Compound & Symmetry & System & Theory & Result & experimental value \\
\hline
Ga2AlPAs2 & Imm2 & - & r²SCAN & cell parameter a 3.961 Å; unit cell dimension b 3.963 Å; c 16.78 Å; volumetric mass density 4.377 g cm⁻³; average nearest-neighbor distance 2.415 Å & - \\
ReIr5 & Cmmm & -1.5% biaxial strain in the (001) plane & r²SCAN & cell parameter a 3.792 Å; unit cell dimension b 11.34 Å; c 3.906 Å; volumetric mass density 22.68 g cm⁻³; average nearest-neighbor distance 2.648 Å; min. Ir–1NN distance 2.629 Å & - \\
YHf$_2$N$_3$ & P$\bar{3}$m1 & ε_[0001] = -1%, uniaxial & r²SCAN & cell parameter a 3.271 Å; c 8.004 Å; volumetric mass density 10.93 g cm⁻³; average nearest-neighbor distance 2.278 Å; min. Hf–1NN distance 2.241 Å; longest center-to-vertex distance in the Hf coordination polyhedron 2.290 Å & - \\
NaLi$_2$AcP$_2$ & P$\bar{3}$m1 & - & HSE06 & cell parameter a 7.605 Å; unit cell dimension b 4.391 Å; c 7.231 Å; volumetric mass density 4.482 g cm⁻³; average nearest-neighbor distance 2.735 Å; Ac–neighbour distance averaged over the 6 closest atoms 3.155 Å & - \\
MgZn3S2Se2 & R3m & - & r²SCAN & cell parameter a 3.946 Å; c 38.98 Å; volumetric mass density 4.193 g cm⁻³; average nearest-neighbor distance 2.401 Å & - \\
Zn3SSeTe & Cm & - & r²SCAN & cell parameter a 13.42 Å; unit cell dimension b 4.054 Å; c 5.701 Å; volumetric mass density 5.140 g cm⁻³; average nearest-neighbor distance 2.411 Å; conventional unit cell angle β 115.1 deg & - \\
MgZn2Se2Te & Cm & - & PBEsol & cell parameter a 13.75 Å; unit cell dimension b 4.163 Å; c 5.901 Å; volumetric mass density 4.785 g cm⁻³; average nearest-neighbor distance 2.492 Å; Zn–neighbour distance averaged over the 4 closest atoms 2.517 Å & - \\
LiLa2NbO6 & P21/c & -1% biaxial strain in the (001) plane & r²SCAN & cell parameter a 5.564 Å; unit cell dimension b 5.720 Å; c 9.739 Å; volumetric mass density 6.162 g cm⁻³; average nearest-neighbor distance 2.080 Å; min. Nb–1NN distance 1.979 Å & LiLa2NbO6 (P21/c): a = 5.616, b = 5.767 Å (293 K, neutron powder diffraction, on the paper's own axes) \\
PdAs$_2$ (palladium diarsenide) & C2/c & - & r²SCAN & cell parameter a 7.163 Å; unit cell dimension b 6.205 Å; c 6.222 Å; volumetric mass density 7.118 g cm⁻³; average nearest-neighbor distance 2.441 Å; conventional unit cell angle β 120.1 deg & PdAs2 (pyrite, Pa-3): density 7.93 g/cm³ (single crystal, calculated from the measured unit cell) \\
SnSe (stannous selenide) & Fmm2 & - & rVV10 & cell parameter a 6.122 Å; unit cell dimension b 12.82 Å; c 6.135 Å; volumetric mass density 5.455 g cm⁻³; average nearest-neighbor distance 2.773 Å; min. Se–1NN distance 2.773 Å & SnSe (orthorhombic, Pnma): density 6.19 g/cm³ \\
alpha-germanium(II) sulfide & - & ε_[001] = +1.6%, uniaxial & r2SCAN+rVV10 & cell parameter a 10.57 Å; unit cell dimension b 3.586 Å; c 4.491 Å; volumetric mass density 4.084 g cm⁻³; average nearest-neighbor distance 2.419 Å; min. S–1NN distance 2.419 Å & GeS (Pnma): a = 10.47, b = 3.64, c = 4.3 Å (295 K, on the paper's own axes); unstrained GeS (orthorhombic, Pnma): density 4.24 g/cm³ \\
Mn$_3$PtAs & P$\bar{4}$m2 & - & PBEsol & cell parameter a 3.925 Å; c 5.706 Å; volumetric mass density 8.214 g cm⁻³; average nearest-neighbor distance 2.413 Å & - \\
CsRbHCl & R3m & +1.6% biaxial strain parallel to (0001) & HSE06 & cell parameter a 4.701 Å; c 22.61 Å; volumetric mass density 2.933 g cm⁻³; average nearest-neighbor distance 3.236 Å; min. Rb–1NN distance 3.182 Å; longest center-to-vertex distance in the Rb coordination polyhedron 3.317 Å & - \\
Ta3Mo & Cmmm & - & r²SCAN & cell parameter a 6.570 Å; unit cell dimension b 13.02 Å; c 3.243 Å; volumetric mass density 15.29 g cm⁻³; average nearest-neighbor distance 2.811 Å & - \\
AgBi$_3$S$_6$ & P$\bar{1}$ & - & r²SCAN & cell parameter a 4.222 Å; unit cell dimension b 6.945 Å; c 8.789 Å; volumetric mass density 6.207 g cm⁻³; average nearest-neighbor distance 2.583 Å & - \\
MgC$_2$ (magnesium dicarbide) & P4$_2$/mnm & +0.5% biaxial strain parallel to (001) & r²SCAN & cell parameter a 3.956 Å; c 4.918 Å; volumetric mass density 2.086 g cm⁻³; average nearest-neighbor distance 1.555 Å; min. C–1NN distance 1.246 Å; longest center-to-vertex distance in the C coordination polyhedron 1.246 Å & unstrained MgC2 (tetragonal, P42/mnm): a = 3.92, c = 5.02 Å, density 2.1 g/cm³ \\
Ni$_3$InSn$_2$ & P6/mmm & +3% biaxial strain parallel to (0001) & r²SCAN & cell parameter a 5.435 Å; c 4.159 Å; volumetric mass density 8.247 g cm⁻³; average nearest-neighbor distance 2.624 Å; min. Sn–1NN distance 2.605 Å; longest center-to-vertex distance in the Sn coordination polyhedron 2.605 Å & - \\
GeC (germanium carbide) & P4$_2$/mnm & - & r²SCAN & cell parameter a 5.572 Å; c 3.221 Å; volumetric mass density 5.622 g cm⁻³; average nearest-neighbor distance 1.951 Å; Ge–neighbour distance averaged over the 4 closest atoms 1.979 Å & - \\
RbAuC$_2$ & P4/mmm & - & r²SCAN & cell parameter a 4.493 Å; c 5.192 Å; volumetric mass density 4.856 g cm⁻³; average nearest-neighbor distance 1.923 Å; Rb–neighbour distance averaged over the 8 closest atoms 3.237 Å & - \\
MgLu2GeO6 & R3 & -1.2% biaxial strain in the (0001) plane & r²SCAN & cell parameter a 5.265 Å; c 13.66 Å; volumetric mass density 8.249 g cm⁻³; average nearest-neighbor distance 1.962 Å; min. O–1NN distance 1.872 Å; longest center-to-vertex distance in the O coordination polyhedron 2.307 Å & - \\
LuSc2S4 & C2/m & - & r²SCAN & cell parameter a 12.50 Å; unit cell dimension b 3.724 Å; c 6.417 Å; volumetric mass density 4.448 g cm⁻³; average nearest-neighbor distance 2.577 Å; conventional unit cell angle β 100.7 deg & - \\
In$_2$TlAl$_2$Sb$_5$ & Imm2 & external pressure of 1.5 GPa & r²SCAN & cell parameter a 4.503 Å; unit cell dimension b 22.51 Å; c 6.342 Å; volumetric mass density 5.666 g cm⁻³; average nearest-neighbor distance 2.712 Å; min. Sb–1NN distance 2.645 Å & - \\
Ga$_4$NP$_2$As & P$\bar{4}$m2 & - & r²SCAN & cell parameter a 3.743 Å; c 10.42 Å; volumetric mass density 4.889 g cm⁻³; average nearest-neighbor distance 2.249 Å & - \\
ordered Cd$_{0.5}$Hg$_{0.5}$Se & P3m1 & - & r²SCAN & cell parameter a 4.357 Å; c 14.22 Å; volumetric mass density 6.690 g cm⁻³; average nearest-neighbor distance 2.665 Å & - \\